r2SCAN meta-GGA predicts that Ga1 Sn1 Y6 Zn4 (space group C2/m, monoclinic) has an average volume per atom of 23 Å^3/atom.
DFT (PBEsol) predicts that Al4 Co5 Fe2 Mn1 (space group I4/mmm, tetragonal) has an average volume per atom of 11 Å^3/atom.
r2SCAN meta-GGA gives HfSn2 (space group Cmcm) (-0.75% biaxial strain in the (001) plane) an average volume per atom of 23 Å^3/atom.
r2SCAN meta-GGA predicts that Ba2MgSeO6 (space group Fm-3m) has an average volume per atom of 13 Å^3/atom.
rev-vdW-DF2 predicts that Nb4 Ru1 (space group R-3m, rhombohedral) has an average volume per atom of 17 Å^3/atom.
WC gives Br5 Ga1 K4 (space group I4, tetragonal) (+1% biaxial strain in the (001) plane) an average volume per atom of 35 Å^3/atom.
DFT-LDA predicts that Ge1 S2 Sn1 (space group Pm, monoclinic) has an average volume per atom of 21 Å^3/atom.
HSE06 hybrid DFT gives In1 V3 (space group Pm-3n, cubic) an average volume per atom of 15 Å^3/atom.
In experiments on HgO (Pnma), the volume is 16.07 Å³/atom (diffraction). rev-vdW-DF2 predicts that orthorhombic HgO (remark: doubtful: two programs disagree under rev-vdW-DF2) has an average volume per atom of 17 Å^3/atom.
r2SCAN meta-GGA predicts that C1 N2 Ta6 (space group P312, trigonal) has an average volume per atom of 13 Å^3/atom.
Experimentally, Ir2 Mg1 (P63/mmc) has a volume of 16.17 Å³/atom (diffraction). MS0 gives Ir2 Mg1 (space group Fd-3m, cubic) an average volume per atom of 16 Å^3/atom.
PET-OMAD-S (machine-learned potential) gives Al4 Au1 Rh1 Y2 (space group Amm2, orthorhombic) an average volume per atom of 19 Å^3/atom.